PBEsol+DMFT run on CrInPt6 [P4/mmm, No. 123], substitutional Sn impurity at the In site (Sn(In)), 1-in-4 replacement finished: highest long-lived on-site d-electron moment in the paramagnetic (PM) phase = 3.521 Bohr magnetons, instantaneous d-shell moment (maximum over sites) = 3.767 Bohr magnetons
r2SCAN+D3(BJ)-ATM run on Bi2NaNbO6 [P2_1/c, No. 14], (010) surface plane, 12.1 Å thin film finished: VBM depth below vacuum = 5.97 eV
DFT (r2SCAN) run on Ge4Ir2Ni, (001) slab, slab thickness of about 11 Å, indexed in the ordered cell, Ir atoms nearest the surface replaced with Co finished: WF = 4.59 eV
CHGNet 0.3.0 (machine-learned potential) run on hcp Al finished: V/N = 16.6 Å³/atom [experiment: Al (Fm-3m): volume = 16.60 Å³/atom (diffraction)]
DFT (PBEsol) run on ScPdGa [P-6m2], neutral Pd vacancy, 36-atom cell finished: density of electronic states g(E) within roughly 0.4 eV on either side of the Fermi level = 0.651 states/eV per atom
BEEF-vdW run on B2Nb3 [P4/mbm, No. 127], (101) surface plane, 5.8 Å thin film finished: density of electronic states g(E) within roughly 0.2 eV on either side of the Fermi level = 0.690 states/eV per atom
DFT (PBEsol) run on Al6Au2Pd [Immm, No. 71], (001) surface plane, 12.6 Å thin film finished: WF = 4.58 eV
PET-OMat-S+D3(BJ) (machine-learned potential) run on ordered In0.125Ga0.5Al0.375Se [P3m1, No. 156], substitutional Si impurity at the Al site (Si(Al)) (site 1 of 3), 1-in-12 replacement finished: substitutional energy = 1.65 eV
DFT (PBEsol) run on CS4Se3Y8 [R-3m, No. 166], neutral Se-site vacancy (V(Se)), 32-atom host supercell, chemical potentials taken from the elemental phases finished: defect formation enthalpy ΔH_f = 3.80 eV
rigid-ion Morse (force field) run on Ba6TiO8 [Fm-3m] finished: Voigt-Reuss-Hill Poisson ratio ν_VRH = 0.259, isotropic aggregate V_P = 4.427 km s⁻¹, polycrystalline transverse sound velocity = 2.525 km s⁻¹, θ_D^el = 305.1 K
hybrid DFT (HSE06) run on Y2PtPd5 [Pbam] finished: density of electronic states g(E) within roughly 0.4 eV on either side of the Fermi level = 0.310 states/eV per atom
hybrid DFT (HSE06) run on orthogersdorffite (AsNiS), (100) surface plane, 5.6 Å thin film (remark: doubtful: it includes the strain energy of another functional's geometry) finished: specific surface energy = 0.37 J/m²
DFT (r2SCAN) run on Al2Ba3GeSi, (100) slab, slab thickness of about 11 Å, indexed in the ordered cell, Al atoms nearest the surface replaced with Cd finished: density of electronic states g(E) within roughly 0.2 eV on either side of the Fermi level = 0.704 states/eV per atom
WC run on In6P4SbAs [Pm] finished: calculated E_gap = 0.00 eV
AM05 run on Mo4TaW2 [I4mm, No. 107] finished: density of electronic states g(E) within roughly 0.4 eV on either side of the Fermi level = 0.479 states/eV per atom
DFT (r2SCAN) run on Al3As5In3P [P1, No. 1], substitutional Sn impurity at the P site (Sn(P)), 1-in-4 replacement finished: substitutional energy = 2.21 eV